First-principles data

At the PBEsol level, PtFe (C2/m, no. 12) shows a density of electronic states g(E) within roughly 0.4 eV on either side of the Fermi level of 0.912 states/eV per atom, a degree of spin polarisation around E_F of -58.36 % and a maximum local spin moment of 2.895 μ_B. Experiment gives PtFe (chemically ordered) an ordered moment of 2.8 μB (for Fe, neutron diffraction).

At the PBE level, ordered Zn0.25Cd0.75S0.75Se0.25 (Amm2, no. 38) shows a longitudinal sound speed in the polycrystalline material of 4.107 km/s, a polycrystalline transverse sound velocity of 2.020 km/s and a Θ_D (elastic) of 229.9 K.

At the PBEsol level, Zr2NbC3 (Immm, no. 71) (remark: doubtful: it includes the strain energy of another functional's geometry) shows a heat of formation of -0.8 eV per atom.

According to PBEsol, a 2D sheet of Bi5SbSe9 (remark: doubtful: the cell and its end members may not have kept one structure) has an alloy formation energy referenced to the corresponding Bi2Se3 and Sb2Se3 sheets of -0.387 meV/atom.

According to PBEsol, a 2D sheet of chromium(III) oxychloride has a unit cell dimension a of 3.160 Å, a cell parameter along the b axis of 3.834 Å, a mean nearest-neighbor separation of 2.079 Å, an out-of-plane distance between the outermost atoms of 5.041 Å and an avg. distance from Cl to its 2 NNs of 2.306 Å.

According to MS2, Ba replacing Rb in rubidium chloride (Cmmm, no. 65) (25% Ba doping, -1.2% biaxial strain in the (110) plane) has a maximum local spin moment of 0.129 μ_B.

According to PBE, the (110) surface of θ-Al2O3 (C2/m) (8.6 Å film) has an E_vac − E_VBM of 6.4 eV.

According to PBE, the (11-20) surface of KMgAs (P63mc) (6.7 Å film) has an E_vac − E_VBM of 3.7 eV.

According to r2SCAN, neutral Zr on the Hf site in ordered Hf0.2Zr0.8 (P-6m2, no. 187) (40-atom supercell) has a density of electronic states g(E) within roughly 0.4 eV on either side of the Fermi level of 0.992 states/eV per atom.

At the PBEsol level, a (100)-oriented ordered Ba0.5Sr0.5O2 surface (Pmn21, no. 31) (d_slab = 10.1 Å) shows an E_vac − E_VBM of 3.4 eV.

At the AM05 level, BaSrTiNbO6 (F-43m, no. 216) shows a volume of 13 Å^3/atom.

At the PBEsol+D3(BJ) level, a neutral Te-on-S antisite in Cd3SSeTe (P3m1) (under -1.5% of biaxial strain in the (0001) plane (on the ordered crystal's own axes), 24-atom cell, from the pure elements) (remark: doubtful: it includes the strain energy of another functional's geometry) shows an E_f of 0.6 eV.

According to PET-OMat-S (machine-learned potential), MnCrIr6Si8 (R3, no. 146) has a G_H of 48.52 GPa, an isotropic Young's modulus in the Voigt–Reuss–Hill (VRH) scheme of 130.1 GPa, a C11 of 249.9 GPa, a C12 of 96.62 GPa, a C13 of 68.56 GPa and a C33 of 258.8 GPa.

At the PBE level, a (100)-oriented CaBe2Ge2-type LaNi2As2 surface (d_slab = 4.2 Å) shows a work function of 3.8 eV.

At the HSE03 level, a (11-20)-oriented InGaAlP3 surface (P3m1, no. 156) (d_slab = 4.0 Å) shows a calculated band gap of 2.5 eV.

According to PBE, a film, in (11-20) orientation, of diyttrium carbide (≈7-Å-thick layer) has a unit cell dimension a of 6.234 Å, a cell parameter along the b axis of 6.469 Å, a mean nearest-neighbor separation of 2.291 Å and an out-of-plane distance between the outermost atoms of 5.372 Å.

According to PBEsol, BaSb2 (C2/m, no. 12) has a calculated band gap of 0.0 eV.

According to PBEsol, Pd4Se (P-421c, no. 114) has a unit cell dimension a of 5.219 Å, a c of 5.636 Å, a theoretical density of 10.92 g/cm3, a mean nearest-neighbor separation of 2.454 Å and a closest atom–atom distance of 2.454 Å. Experiment gives it a = 5.232, c = 5.647 Å (tetragonal) and a density of 10.74 g/cm³ (pycnometry).

According to PBE, a (110)-oriented zinc-blende indium phosphide surface (F-43m, no. 216) (d_slab = 12.5 Å) has a conduction band minimum below the vacuum level of 3.8 eV. As measured, the (110) surface of InP (F-43m) has an electron affinity of 4.38 eV (single crystal, (110) face, photoelectric threshold minus gap).

At the MACE-MPA-0 (machine-learned potential) level, CoCu2 (C2/m) shows a lowest zone-center optical phonon frequency (negative if imaginary) of 97.85 cm^-1.

According to PET-OMAD-S+D3(BJ) (machine-learned potential), ZnTe (F-43m) has a volume of 27 Å^3/atom. Experiment gives it a volume of 28.22 Å³/atom (diffraction).

At the PBE level, copper indium telluride (P3m1, no. 156) shows a unit cell dimension a of 4.431 Å, a c of 7.354 Å, a theoretical density of 5.757 g/cm3, a mean nearest-neighbor separation of 2.674 Å and a closest atom–atom distance of 2.604 Å. Measurements on CuInTe2 (I-42d) find a density of 6.02 g/cm³ (298 K).

At the r2SCAN+rVV10 level, SnWO5 (Pmma, no. 51) shows a density of electronic states g(E) within roughly 0.4 eV on either side of the Fermi level of 0.156 states/eV per atom.

According to PBE+D3(BJ), a 2D sheet of gallium(II) sulfide (R-3m, no. 166) (N = 2 layers) has an E_vac − E_VBM of 6.0 eV. When GaS (P63/mmc) is measured, the ionisation energy is 6.5 eV.

At the PBEsol level, the (001) surface of Ta4InTe4Se4 (F-43m) (11.0 Å film) shows a density of electronic states g(E) within roughly 0.2 eV on either side of the Fermi level of 0.367 states/eV per atom.

According to PBE, ZrMoCS (P-6m2, no. 187) (remark: doubtful: it includes the strain energy of another functional's geometry) has a heat of formation of -0.8 eV per atom.

According to PBEsol+D3, a neutral Al vacancy (site 2 of 2) in InAl2Sb3 (P3m1, no. 156) (24-atom cell, chemical potentials of the pure elements) (remark: doubtful: it includes the strain energy of another functional's geometry) has an E_f of 2.4 eV.

According to SevenNet-0+D3(BJ) (machine-learned potential), rhombohedral bismuth triiodide has a volume of 42 Å^3/atom. Measurements on it find a volume of 42.23 Å³/atom (diffraction).

At the PBEsol level, Pb substituting for Ga (site 1 of 3) in Ti4Ga3Al (Pmmm) (1 in 12) shows a density of electronic states g(E) within roughly 0.4 eV on either side of the Fermi level of 0.746 states/eV per atom.

At the BLYP+D3 level, a (100)-oriented orthorhombic zinc monoarsenide surface (d_slab = 8.6 Å) shows an E_vac − E_VBM of 4.7 eV.

At the PBEsol level, a (11-20)-oriented GeSiC surface (P3m1, no. 156) (d_slab = 8.3 Å) shows a work function of 4.6 eV.

According to MACE-MPA-0 (machine-learned potential), A-type Lu2O3 (P-3m1) has a volume of 13 Å^3/atom. In the lab, Lu2O3 (I213) shows a volume of 13.94 Å³/atom (diffraction).